Simulation summary

* BeZnO$_2$ (#31), Ga substituting for Zn, under -2% of biaxial strain in the (001) plane (on the ordered crystal's own axes), 25% Ga: DFT-PBE lattice parameter a 2.878 angstrom, cell length b 5.294 angstrom, length of lattice vector c 4.871 angstrom, average nearest-neighbor distance at the 4-coordinate dopant site 1.945 angstrom, change in average atomic volume 1.419 %
* Li$_2$GaAlO$_4$ (#12): DFT-PBEsol lattice parameter a 9.668 angstrom, cell length b 2.853 angstrom, length of lattice vector c 4.956 angstrom, calculated density 4.304 g/cm³, mean nearest-neighbor separation 1.973 angstrom, lattice angle β of the conventional cell 99.74 degrees
* MgZnSe2 (R3m), Br substituting for Se (next to 3 Mg and 1 Zn), 1 in 14: DFT (LDA) lattice parameter a 4.082 angstrom, length of lattice vector c 19.99 angstrom, average nearest-neighbor distance at the 4-coordinate dopant site 2.715 angstrom, change in average atomic volume 2.289 %
* NbWS$_4$, free-standing 2D crystal: DFT-PBEsol lattice parameter a 3.232 angstrom, cell length b 5.608 angstrom, mean nearest-neighbor separation 2.411 angstrom, vertical distance between the top and bottom atoms 3.132 angstrom, average bond length from Nb to its 6 closest atoms 2.446 angstrom
* 6H-SiC (P63mc), N substituting for C (site 3 of 3), 1 in 24: DFT-r2SCAN lattice parameter a 3.075 angstrom, length of lattice vector c 15.08 angstrom, average nearest-neighbor distance at the 4-coordinate dopant site 1.917 angstrom, change in average atomic volume -0.436 %
* HfZr2Se6 (P-1), Bi substituting for Hf, 1 in 4: PBE+D3(BJ) lattice parameter a 3.773 angstrom, cell length b 5.995 angstrom, length of lattice vector c 9.940 angstrom, average nearest-neighbor distance at the 6-coordinate dopant site 2.883 angstrom, change in average atomic volume 0.860 %
* NbMo (#65): DFT-PBE lattice parameter a 3.233 angstrom, cell length b 4.603 angstrom, length of lattice vector c 4.526 angstrom, calculated density 9.311 g/cm³, mean nearest-neighbor separation 2.781 angstrom, shortest nearest-neighbor distance 2.781 angstrom
* bcc gold: DFT-r2SCAN lattice parameter a 3.280 angstrom, calculated density 18.54 g/cm³, mean nearest-neighbor separation 2.841 angstrom, average bond length from Au to its 8 closest atoms 2.841 angstrom [measured: Au (gold, cubic, Fm-3m): density = 19.2 g/cm³]
* wurtzite cadmium oxide, Y substituting for Cd, under -1% of biaxial strain in the (0001) plane, 1 in 18: DFT-PBEsol lattice parameter a 3.601 angstrom, length of lattice vector c 5.806 angstrom, average nearest-neighbor distance at the 4-coordinate dopant site 2.141 angstrom, change in average atomic volume 0.433 %
* tungsten carbide (WC) (#160): rev-vdW-DF2 lattice parameter a 2.953 angstrom, length of lattice vector c 16.63 angstrom
* ZrTi$_2$O (#65): DFT-PBE lattice parameter a 4.931 angstrom, cell length b 8.114 angstrom, length of lattice vector c 6.068 angstrom [measured: a = 4.838, b = 8.147, c = 6.107 Å (diffraction, on the paper's own axes)]
* strontium hafnate (SrHfO$_3$) (#74): DFT-PBE lattice parameter a 5.846 angstrom, cell length b 8.209 angstrom, length of lattice vector c 5.853 angstrom, calculated density 7.428 g/cm³, mean nearest-neighbor separation 2.184 angstrom, average bond length from Hf to its 6 closest atoms 2.099 angstrom [measured: SrHfO3 (orthorhombic perovskite, Pnma): density = 7.6 g/cm³]
* InAlPSb (P3m1): DFT-PBEsol lattice parameter a 4.251 angstrom, length of lattice vector c 6.958 angstrom
* La2CaSnO6 (R-3), Sb substituting for Sn, 1 in 4: DFT-PBE lattice parameter a 6.027 angstrom, length of lattice vector c 14.46 angstrom, average nearest-neighbor distance at the 6-coordinate dopant site 2.147 angstrom, change in average atomic volume 1.095 %
* niobium carbide (NbC) (#139), B substituting for C, under +1.6% of biaxial strain in the (001) plane, 1 in 16: DFT-PBE lattice parameter a 3.221 angstrom, length of lattice vector c 4.463 angstrom, average nearest-neighbor distance at the 6-coordinate dopant site 2.282 angstrom, change in average atomic volume 0.147 %
* NbCoCu (Imma): DFT-PBEsol lattice parameter a 4.678 angstrom, cell length b 4.843 angstrom, length of lattice vector c 6.755 angstrom
* α-AgGaO2 (R-3m): DFT-PBEsol lattice parameter a 2.987 angstrom, length of lattice vector c 18.55 angstrom, calculated density 7.285 g/cm³, mean nearest-neighbor separation 2.019 angstrom, shortest nearest-neighbor distance 1.997 angstrom [measured: a = 2.989, c = 18.534 Å (3-layer polytype, powder)]
* MgZnO2 (Cmmm), Al substituting for Zn, under +1.6% of biaxial strain in the (001) plane ({001} on the underlying tetragonal axes), 1 in 8: DFT-PBE lattice parameter a 7.994 angstrom, cell length b 8.017 angstrom, length of lattice vector c 3.251 angstrom, average nearest-neighbor distance at the 4-coordinate dopant site 1.819 angstrom, change in average atomic volume -0.075 %
* Sr$_3$HfTi$_2$O$_9$ (#123), Bi substituting for Sr (site 2 of 2), 1 in 6: DFT-PBE lattice parameter a 4.033 angstrom, length of lattice vector c 11.95 angstrom, average nearest-neighbor distance at the 12-coordinate dopant site 2.784 angstrom, change in average atomic volume 0.180 %
* hafnium titanate (HfTiO$_4$) (#119): DFT-PBE lattice parameter a 3.925 angstrom, length of lattice vector c 10.17 angstrom, calculated density 6.155 g/cm³, mean nearest-neighbor separation 2.000 angstrom, average bond length from Hf to its 6 closest atoms 2.081 angstrom [measured: HfTiO4 (Pbcn): density = 7.21 g/cm³]
* Ga$_4$Al$_2$P$_5$As (#25), Cd substituting for Ga (site 1 of 4), 6.25% Cd: DFT-PBEsol lattice parameter a 3.892 angstrom, cell length b 3.873 angstrom, length of lattice vector c 16.55 angstrom, average nearest-neighbor distance at the 4-coordinate dopant site 2.501 angstrom, change in average atomic volume 0.775 %
* hcp lithium (#194): DFT-PBE (remark: doubtful: the k-mesh, or the interpolation on it, may be too coarse) lattice parameter a 3.036 angstrom, length of lattice vector c 5.086 angstrom [measured: a = 3.111 Å (hexagonal)]
* Be$_3$CuO$_4$ (#38), Cl substituting for O (next to 4 Be), 1 in 16: DFT-PBE lattice parameter a 2.793 angstrom, cell length b 6.772 angstrom, length of lattice vector c 7.531 angstrom, average nearest-neighbor distance at the 4-coordinate dopant site 2.170 angstrom, change in average atomic volume 5.219 %
* VTaO$_4$ (#65): DFT-PBE lattice parameter a 6.626 angstrom, cell length b 6.751 angstrom, length of lattice vector c 3.040 angstrom, calculated density 7.226 g/cm³, mean nearest-neighbor separation 2.003 angstrom, shortest nearest-neighbor distance 1.996 angstrom
* PrTiO$_3$ (#167): DFT-PBE lattice parameter a 5.583 angstrom, length of lattice vector c 13.56 angstrom, calculated density 6.442 g/cm³, mean nearest-neighbor separation 2.090 angstrom, average bond length from Ti to its 6 closest atoms 1.993 angstrom
* EuGe2-type calcium disilicide: DFT-PBEsol lattice parameter a 3.875 angstrom, length of lattice vector c 4.793 angstrom, calculated density 2.564 g/cm³, mean nearest-neighbor separation 2.586 angstrom, shortest nearest-neighbor distance 2.382 angstrom [measured: a = 3.85, c = 5.2 Å (diffraction); CaSi2 (R-3m): density = 2.5 g/cm³ (298 K)]
* InGa3Se2S2 (P3m1): PBE+D3(BJ) lattice parameter a 3.748 angstrom, length of lattice vector c 15.97 angstrom
* SnGe$_3$ (#12): DFT-PBEsol lattice parameter a 13.82 angstrom, cell length b 4.174 angstrom, length of lattice vector c 7.244 angstrom, calculated density 5.429 g/cm³, mean nearest-neighbor separation 2.507 angstrom, lattice angle β of the conventional cell 99.84 degrees
* mercury sulfide (HgS) (#186): DFT-PBE lattice parameter a 4.237 angstrom, length of lattice vector c 20.77 angstrom
* IrPtGe$_2$ (#26): DFT-PBE lattice parameter a 3.718 angstrom, cell length b 6.273 angstrom, length of lattice vector c 5.601 angstrom, calculated density 13.54 g/cm³, mean nearest-neighbor separation 2.490 angstrom, shortest nearest-neighbor distance 2.489 angstrom
* TaNb3C3 (R3m): DFT-PBE lattice parameter a 3.140 angstrom, length of lattice vector c 30.75 angstrom
* Nb$_2$AlC MAX phase (#194): DFT-PBEsol lattice parameter a 3.089 angstrom, length of lattice vector c 13.84 angstrom [measured: a = 3.103, c = 13.83 Å]